Computed values

Ca2CdO3 (space group P-3m1) | r2SCAN | average volume per atom 13.6 A^3/atom
ReMo2Se2Te4 (space group P-6m2, hexagonal) | rVV10 | formation energy per atom -0.11 eV/atom
tin germanide (SnGe) (space group R-3m, rhombohedral), +1% (0001) biaxial strain | PET-OMat-S (machine-learned potential) | average volume per atom 30.9 A^3/atom
tetradymite-type Bi2Se2Te, under +3.6% shear between [1-100] and [11-20] | LDA (remark: without LO-TO splitting) | highest-frequency Γ mode without LO–TO splitting 171 1/cm; vs measured: unstrained Bi2Se2Te (rhombohedral tetradymite-type, R-3m): highest zone-centre phonon = 159 cm⁻¹ (300 K, polarised micro-Raman)